Computed values

Q: What does r²SCAN give for the (001) facet of tetragonal Ni₄Ga₄Sn (P4/nmm) (spin-restricted)?
A: The specific surface energy is 0.8 J/m^2.

Task: estimate the r²SCAN result for triclinic Zn₂₃N₁₆ (P1).
Answer: theoretical E_gap 0.0 eV

Task: estimate the r²SCAN result for orthorhombic K₂AuAs (Cmcm).
Answer: modulus of rigidity (G) 11 GPa and tensile modulus 28 GPa

Task: estimate the HSEsol result for Ag7NiAl8Te15I (P1).
Answer: total magnetic moment per atom 0.0 μB/atom

Q: What does r²SCAN+rVV10 give for monoclinic Li₃Tl₂Cd₆InTe₄Se₈ (P2)?
A: The cell volume per atom is 30 Å³/atom.

Q: What does the RPA on the rivals' mixture (on r²SCAN's orbitals) give for MgZnO2 (Pna21)?
A: The RPA energy with respect to decomposition products is 55 meV per atom.

Task: estimate the r²SCAN+rVV10 result for hexagonal RbY₂₁Ni₁₄Si₁₄Cl₁₄ (P-6).
Answer: crystallographic density D_x 4.10 g/cm3, energy relative to competing phases -37 meV per atom, atomisation energy per atom 5.27 eV per atom and DOS at E_F 0.47 per eV per atom

Task: estimate the r²SCAN+rVV10 result for Zn2GaSbN4 (Pna21).
Answer: formation energy -0.2 eV per atom

Task: estimate the r²SCAN result for monoclinic LiB₄ (P2/m).
Answer: modulus of rigidity (G) 90 GPa and tensile modulus 221 GPa

Task: estimate the r²SCAN result for YNi4Sb2 (I4/mcm).
Answer: formation energy -0.4 eV per atom

Q: What does r²SCAN give for the (021) facet of monoclinic Pt₃InSn₅ (C2/m)?
A: The specific surface energy is 0.7 J/m^2.

Task: estimate the r²SCAN+U result for wolframite-type magnesium molybdate (P2/c).
Answer: total magnetic moment per atom 0.0 μB/atom

Q: What does r²SCAN+U+rVV10 give for monoclinic vanadium dioxyfluoride (VO₂F) (P2₁/c)?
A: The total magnetic moment per atom is 0.0 μB/atom.

Task: estimate the HSE06+D3 result for rhombohedral BiTi₆S₁₃Cl (R3).
Answer: total magnetic moment per atom 0.0 μB/atom

Q: What does r²SCAN give for MgWN2 (P-6m2)?
A: The modulus of rigidity (G) is 207 GPa and the tensile modulus is 497 GPa.

Task: estimate the RPBE result for the (010) facet of orthorhombic Ni₃Ga₂Al (Cmmm) (slab: large).
Answer: CO adsorption energy using the revised PBE functional of Hammer, Hansen and Nørskov -0.87 eV

Q: What does r²SCAN give for tetragonal FeNi₁₁Ga₂Al₂ (P4/mmm)?
A: The maximum local moment m_max is 2.91 Bohr magnetons, the magnetic polarization J is 0.39 T, the absolute spin polarisation at the Fermi level is 59 % and the magnetic energy difference ΔE = E_other − E_FM (lowest-energy other order) is 96 meV per magnetic atom.

Task: estimate the HSE06 result for chalcopyrite BeCN₂ (I-42d).
Answer: theoretical minimum direct energy gap 5.18 eV

Q: What does r²SCAN give for tetragonal CaSb₂O₄ (P4₂/mbc)?
A: The crystallographic density D_x is 4.40 g/cm3, the energy relative to competing phases is 52 meV per atom and the atomisation energy per atom is 4.62 eV per atom.

Q: What does r²SCAN give for Cu5Ge (C2/m)?
A: The crystallographic density D_x is 8.94 g/cm3, the energy relative to competing phases is 23 meV per atom, the atomisation energy per atom is 3.87 eV per atom and the DOS at E_F is 0.26 per eV per atom.

Task: estimate the r²SCAN result for the (210) facet of orthorhombic HfIrAs (Pnma).
Answer: electron work function 4.3 eV

Q: What does RPBE give for the (0001) facet of WC-type molybdenum mononitride (slab: large)?
A: The hydrogen adsorption energy calculated with the RPBE functional is -0.51 eV, the nitrogen adsorption energy calculated with the RPBE functional is -0.99 eV and the hydrogen adsorption energy minus nitrogen adsorption energy calculated with the RPBE functional is 0.49 eV.

Q: What does r²SCANh give for monoclinic Pt₁₅TcS₁₆ (C2/m)?
A: The theoretical E_gap is 0.5 eV.

Q: What does r²SCAN give for CoNi3Pt8 (P-3m1)?
A: The total magnetic moment per atom is 0.0 μB/atom.

Task: estimate the r²SCAN+rVV10 result for tetragonal Na₄Li₃Ba₈AgTe₈F₈ (P-42m).
Answer: cell volume per atom 26 Å³/atom

Q: What does r²SCAN give for kesterite Cu₂BeSnS₄?
A: The r2SCAN-calculated ε_inf is 8.41.

Task: estimate the r²SCAN result for the (331) facet of cubic Nb₃Ru (Fm-3m).
Answer: electron work function 4.2 eV

Q: What does r²SCAN give for the (110) facet of cubic MgNiCuSn (F-43m) (remark: on (110), nearest to Ni)?
A: The r2SCAN H₂(g) dissociative chemisorption barrier is 0.19 eV.

Q: What does r²SCAN give for triclinic Mg₃Zn₁₅Ge₂F₄₀ (P1)?
A: The mean LO-phonon energy E_LO is 49 meV.

Task: estimate the r²SCAN0 result for vaterite lutetium borate (C2/c).
Answer: cell volume per atom 10 Å³/atom
In the lab, LuBO3 (R-3c) shows a volume of 11.31 Å³/atom (diffraction).

Task: estimate the r²SCAN result for the (10-11) surface of Co4AlGe3 (R3).
Answer: specific surface energy 1.5 J/m^2

Task: estimate the r²SCAN+rVV10 result for rhombohedral Ca₄HfP₂Se₃ (R-3m).
Answer: formation energy -1.9 eV per atom